rVV10 predicts that SnGeO$_{2}$ [Cm] has a lattice parameter a of 4.962 Å, a b-axis length of 4.703 Å, a c lattice constant of 11.70 Å, a crystallographic density D$_{x}$ of 5.436 g/cm^3, an average nearest-neighbour interatomic distance of 2.020 Å and an interaxial angle β in the conventional cell of 92.09 °.

Experimentally, unstrained Sn2PO4Cl (Ama2) has a volume of 17.37 Å³/atom (diffraction). PET-OMAD-S (machine-learned potential) gives Sn$_{2}$PO$_{4}$Cl [Ama2] (under biaxial strain of -1.6% in the (001) plane) a volume per atom of 16.9 Å3/atom.

When Al0.5In0.5P (alloy, F-43m) is measured, the smallest direct gap is 2.69 eV (film, 5 K). PW91 gives InAlP$_{2}$ [P$\bar{4}$m2] (under biaxial strain of +0.8% in the (001) plane) a calculated E$_{g}$^dir of 1.602 eV.

PBEsol predicts that V$_{2}$WTa [Fm$\bar{3}$m] has a minimum optical phonon frequency ω$_{min}$ at the Γ point (imaginary modes negative) of 153.9 cm⁻¹.

CHGNet 0.3.0 (machine-learned potential) gives Li$_{8}$CoO$_{6}$ [P6$_{3}$cm] (+2% uniaxial deformation along [0001]) a strain energy per atom of 0.872 meV/atom and a tension-positive uniaxial stress of 1.421 GPa.

PET-OMat-S (machine-learned potential) gives FePtCo6 [Cmcm] an arithmetic mean of the Voigt and Reuss shear moduli of 83.20 GPa, a VRH Young's modulus of 213.5 GPa, a Hill-averaged Poisson ratio of 0.283, a longitudinal sound speed in the polycrystalline material of 5.054 km s⁻¹, a transverse wave speed c$_{T}$ in a polycrystalline solid of 2.780 km s⁻¹ and a Debye temperature from elastic constants of 406.9 K.

PBE predicts that Cd2MgZnS2Se2 [Fmm2] (-0.8% uniaxial strain along [010]) has a strain energy per atom of 0.315 meV/atom and a tension-positive uniaxial stress of -0.425 GPa.

rev-vdW-DF2 predicts that HgB$_{2}$CSn [Pmn2$_{1}$] (in the HgB$_{2}$CGe lattice) has a calculated bandgap energy of 0.00 eV.

MACE-MPA-0 (machine-learned potential) gives PtCu$_{5}$ [P$\bar{3}$m1] an enthalpy of formation of -0.04 eV per atom.

HSE06 gives Ga$_{2}$AlAs$_{3}$ [P3m1] (under biaxial strain of +1.6% in the (0001) plane) a calculated E$_{g}$^dir of 1.259 eV.

PET-OMat-S (machine-learned potential) gives In$_{4}$Al$_{2}$P$_{3}$Sb$_{3}$ [Cm] (+3.6% uniaxial deformation along [100]) a volume per atom of 29.4 Å3/atom.

PBEsol predicts that CuIn$_{2}$PS$_{2}$ [I$\bar{4}$m2] has a lattice parameter a of 4.017 Å, a c lattice constant of 16.59 Å, a crystallographic density D$_{x}$ of 4.819 g/cm^3, an average nearest-neighbour interatomic distance of 2.408 Å, a smallest first-neighbour distance of indium of 2.505 Å and a longest In bond length in the first coordination shell of 2.515 Å.

Experimentally, Se (P3121) has a highest zone-centre phonon of 237 cm⁻¹ (trigonal, A1 Raman). PBE predicts that Se [P3$_{1}$21] (remark: doubtful: it relaxed to a cell whose proportions differ from the given one's by over 8%; without LO-TO splitting) has a highest phonon wavenumber at q = 0 (without LO–TO splitting) of 221 cm⁻¹.

PBE predicts that GeSi$_{2}$N$_{4}$ [P2$_{1}$/m] (+1.6% uniaxial deformation along [001]) has a volume per atom of 11.4 Å3/atom.

MACE-MPA-0 (machine-learned potential) gives SnSiO$_{4}$ [P2$_{1}$] (+4.5% uniaxial deformation along [010]) (remark: doubtful: it relaxed to a cell whose proportions differ from the given one's by over 8%) a tension-positive uniaxial stress of 2.794 GPa.

LDA predicts that TlIn [Fd-3m] has a volume per atom of 26.2 Å3/atom.